Simulation summary

When trigonal Br6 K1 Na1 Te1 (space group P312, trigonal) is calculated with r2SCAN+D3(BJ)-ATM, the mean clamped-ion dielectric constant is 3.457, the direction-averaged n(0) is 1.859 and the refractive index difference n$_{e}$ − n$_{o}$ is -0.052.

We ran GLLB-SC on cubic Cs2 F6 Ge1 (space group Fm$\bar{3}$m, cubic) (remark: doubtful) and found that its hole conductivity effective mass (directional harmonic mean) is 3.887 m0.

When rhombohedral O6 Sc2 Sn1 Zn1 (space group R3, rhombohedral) ([0001] axis strained uniaxially by -1%) is calculated with r2SCAN, the mean ε$_{trans}$ is 0.243 %.

When W2Ir3Zn (space group P4/mmm) is calculated with HSE06, the calculated band gap is 0.00 eV.

We ran MACE-MPA-0 (machine-learned potential) on D022 NbAl$_{3}$ (space group I4/mmm, tetragonal) and found that its average volume per atom is 15.5 A^3/atom.

We ran SevenNet-0 (machine-learned potential) on tetragonal Al1 Pd3 Pt4 (space group I4/mmm, tetragonal) and found that its formation energy from the elements is -0.37 eV/atom.

When cubic Au1 Ca1 Sb1 Sr1 (space group F$\bar{4}$3m, cubic) ([100] axis strained uniaxially by -0.75%) is calculated with PET-OMAD-S (machine-learned potential), the average volume per atom is 27.1 A^3/atom.

We ran HSE06 on monoclinic Ge3 Hf1 O8 (space group P2/m, monoclinic) and found that its calculated band gap is 3.45 eV.

When Ga1 N1 (+2% (10$\bar{1}$0) biaxial strain) is calculated with r2SCAN (remark: without LO-TO splitting), the highest optical phonon frequency at Γ is 666 cm^-1. Experiment gives unstrained Ga1 N1 (P63mc) a highest zone-centre phonon of 692 cm⁻¹ (300 K, inelastic x-ray scattering).

When rhombohedral Cd1 Hg4 Mg2 S7 (space group R3m, rhombohedral) (+0.5% (0001) biaxial strain) is calculated with PBEsol, the energy difference ΔE with respect to the unstrained lattice is 0.375 meV per atom and the average in-plane normal stress (+ tensile, − compressive) is 0.491 GPa.

When tetragonal Ba1 N2 Si1 (space group I$\bar{4}$2d, tetragonal) is calculated with PBEsol (remark: without LO-TO splitting), the highest optical phonon frequency at Γ is 966 cm^-1.

We ran GFN1-xTB (tight binding) on rhombohedral ordered Si$_{2.5}$Ge$_{1.5}$C (space group R3m, rhombohedral) (external pressure of 8 GPa) and found that its density of states within about 0.2 eV of the Fermi energy is 0.141 states/eV per atom.

We ran PBEsol+D3(BJ) on LaFBr2 (space group P63/mmc) (+1.5% uniaxial strain along [11-20]) (remark: doubtful: it relaxed to a cell whose proportions differ from the given one's by over 8%) and found that its average volume per atom is 24.5 A^3/atom.

We ran PBEsol on tetragonal C4 Hf3 Ta1 (space group P4/mmm, tetragonal) and found that its density of states within about 0.2 eV of the Fermi energy is 0.193 states/eV per atom, its VRH shear modulus G is 208.2 GPa, its E$_{VRH}$ is 497.5 GPa, its elastic modulus C$_{11}$ is 537.5 GPa, its elastic modulus C$_{12}$ is 165.8 GPa and its elastic modulus C$_{13}$ is 110.0 GPa.

We ran DD-RSH-CAM on pyrochlore Sc$_{2}$Si$_{2}$O$_{7}$ (under biaxial strain of -3% in the (111) plane, other dimensions fixed) and found that its calculated band gap is 7.70 eV.

We ran PBEsol on trigonal O6 Ru1 Sr1 Te1 (space group P312, trigonal) (remark: doubtful: the gap is so narrow that the bands may be crossed or inverted) and found that its calculated band gap is 0.03 eV.

When Zn4Mg2Se4TeS (space group Cm) is calculated with rMS-RPBEl, the electron band mass is 0.16 m0.

We ran PET-OMAD-S (machine-learned potential) on orthorhombic C1 Si1 (space group I2$_{1}$2$_{1}$2$_{1}$, orthorhombic) (-0.5% (001) biaxial strain) and found that its energy difference ΔE with respect to the unstrained lattice is 0.501 meV per atom and its average in-plane normal stress (+ tensile, − compressive) is -1.485 GPa.

We ran MGGAC on trigonal N6 Ti1 Zn3 Zr2 (space group P31m, trigonal) and found that its hole conductivity effective mass (directional harmonic mean) is 0.511 m0.

When Mo2SSe2Te (space group Pm) is calculated with r2SCAN+D3(BJ), the average volume per atom is 21.1 A^3/atom.

When ScGaAl2N4 (space group Cmmm) (+2% biaxial strain in the (100) plane) is calculated with mBEEF, the average volume per atom is 9.7 A^3/atom.

When cubic N4 Ta2 Zn1 (space group Fd$\bar{3}$m, cubic) is calculated with MACE-MPA-0 (machine-learned potential), the lowest q = 0 optical phonon frequency ν$_{opt}$ (minus sign if imaginary) is -64.30 cm^-1.

We ran HSE06 on tetragonal ordered CdS$_{0.2}$Se$_{0.8}$ (space group I4/mmm, tetragonal) and found that its calculated band gap is 0.42 eV.

When trigonal C3 Si2 Ti1 (space group P3m1, trigonal) is calculated with PBEsol (remark: doubtful), the mean clamped-ion dielectric constant is 11.44 and the direction-averaged n(0) is 3.383.

When Rb2Mg2H4ClF (space group I4/mmm) is calculated with HSE06, the polycrystalline transverse sound velocity is 3.049 km s⁻¹ and the Debye temperature (elastic) is 397.6 K.

We ran Stillinger-Weber (force field) on trigonal Cd3 S4 Se2 Zn3 (space group P3m1, trigonal) and found that its VRH shear modulus G is 36.73 GPa, its E$_{VRH}$ is 93.72 GPa, its elastic modulus C$_{11}$ is 123.2 GPa, its elastic modulus C$_{12}$ is 44.63 GPa, its elastic modulus C$_{13}$ is 41.51 GPa and its elastic modulus C$_{33}$ is 125.1 GPa.

When rhombohedral LaGaO$_{3}$ (space group R$\bar{3}$c, rhombohedral) ([0001] axis strained uniaxially by -1%) is calculated with DD-RSH-CAM, the calculated band gap is 6.55 eV. When unstrained LaGaO3 (orthorhombic perovskite, Pnma) is measured, the band gap is 4.4 eV.

We ran HISS on monoclinic C2 Cr1 N4 Nb4 V1 (space group Cm, monoclinic) and found that its calculated band gap is 0.00 eV.

We ran optB88-vdW on AsSBr (space group P-1) and found that its average volume per atom is 25.6 A^3/atom.

We ran LDA on B2 FeSi (under biaxial strain of +2% in the (110) plane, other dimensions fixed) (remark: doubtful) and found that its average electron speed at the Fermi level is 1.692 10⁵ m/s.

When tetragonal Ba2 Bi1 K2 Sb1 (space group P$\bar{4}$m2, tetragonal) (-2.25% (100) biaxial strain) is calculated with r2SCAN, the cell parameter along the c axis is 16.25 angstrom, the density is 4.064 g cm⁻³, the average nearest-neighbour interatomic distance is 3.536 angstrom, the d$_{min}$(Sb–first shell) is 3.519 angstrom, the maximum first-shell Sb–neighbour separation r$_{max}$ is 3.591 angstrom and the out-of-plane strain ε$_{⊥}$ for the (100) orientation is 1.925 %.

When orthorhombic ordered Rb$_{0.5}$K$_{0.5}$AuSe$_{0.5}$S$_{0.5}$ (space group Amm2, orthorhombic) (+1% (001) biaxial strain) is calculated with r2SCAN+SOC, the average volume per atom is 30.7 A^3/atom.